DFT results

Q: What does HSE06 give for F substituting for Si in hexagonal diamond Si (space group P63/mmc) (1 in 36)?
A: The calculated largest E_g near the Fermi energy is 0.288 eV and the calculated highest occupied to lowest unoccupied eigenvalue gap is 0.000 eV.
Experiment gives undoped Si (4-layer polytype, P63/mmc) a band gap of 1.2 eV (optical transmission).

Q: What does HSE06 give for the (110) surface plane of Zr₄PdAu (space group P4/mmm, tetragonal) (film thickness 7.0 Å)?
A: The calculated bandgap is 0.00 eV.

Task: estimate the r2SCAN+SOC result for a Sc_Nb center in WC-type NbN (1/18 substitution).
Answer: substitutional energy -0.03 eV

Q: What does r²SCAN give for Sr2Ag2In (space group C2/c)?
A: The average volume per atom is 28.3 Å3/atom.

Task: estimate the PBEsol result for the (001) surface of Ti2Mo (space group I4/mmm) (14.1 Å film).
Answer: vacuum work function 3.51 eV

Q: What does HSE12 give for the (100) surface plane of Ag₂CdSiS₄ (space group I4̄2m, tetragonal) (film thickness 8.3 Å)?
A: The calculated min. direct gap is 1.593 eV.
In the lab, bulk Ag2CdSiS4 (Pmn21) shows a band gap of 2.56 eV (powder, diffuse reflectance).

Q: What does PBEsol give for BaIrAlO₆ (space group P312, trigonal)?
A: The calculated bandgap is 0.00 eV.

Task: estimate the LDA result for a neutral Al_P center (site 2 of 3) in Al₇P₆As (space group Imm2, orthorhombic) (28-atom supercell).
Answer: calculated highest occupied to lowest unoccupied eigenvalue gap 0.000 eV

Task: estimate the r²SCAN result for the (0001) surface plane of Ca₂RuZn₆ (space group P3̄m1, trigonal) (film thickness 11.6 Å).
Answer: avg. NN distance r_NN 2.643 Å, slab thickness between the outermost nuclei 9.637 Å and minimum distance between any two atoms 2.468 Å

Task: estimate the PBEsol result for CaRhCoP₂ (space group I4̄m2, tetragonal).
Answer: min. optical phonon freq. at Γ (imag. as negative) 139.1 cm-1

Task: estimate the PBEsol result for a Cd_Ga center (site 2 of 2) in VFe₄Ga₃ (space group I4/mmm, tetragonal) (1/15 substitution) (remark: doubtful).
Answer: substitutional energy 2.18 eV

Q: What does r²SCAN give for an Al_Ti center in hcp Ti (1/36 substitution)?
A: The substitutional energy is -1.01 eV.

Q: What does HSE06 give for the (110) surface of rock-salt SrS (space group Fm-3m) (10.6 Å film)?
A: The calculated bandgap is 2.87 eV.
In the lab, bulk SrS (Fm-3m) shows a band gap of 4.1 eV (298 K).

Q: What does r²SCAN give for TaWMo₃N₅ (space group P3m1, trigonal)?
A: The mean density of states in a window of roughly ±0.4 eV centred on E_F is 0.490 states/eV per atom.

Task: estimate the PBEsol result for a neutral V_Sn center (13-fold site) in Yb₂Au₃Sn₂ (space group C2/m, monoclinic) (42-atom supercell) (remark: doubtful: the average over energy may be far from the value at the Fermi level itself, and can even change the other way).
Answer: mean density of states in a window of roughly ±0.4 eV centred on E_F 4.069 states/eV per atom

Task: estimate the HSE12 result for the (100) surface of MgPt5Pd2 (space group I4/mmm) (9.7 Å film) (remark: doubtful: it includes the strain energy of another functional's geometry).
Answer: γ_surf 1.93 J/m²